Calculations on BaHfO8Sb2 in C2/m with r²SCAN yield a volume per atom of 17 Å^3/atom.
Calculations on cubic yttrium oxyfluoride in F-43m with HSE06 yield a calculated smallest direct gap of 7.507 eV. When YOF (R-3m) is measured, the band gap is 7.2 eV (powder).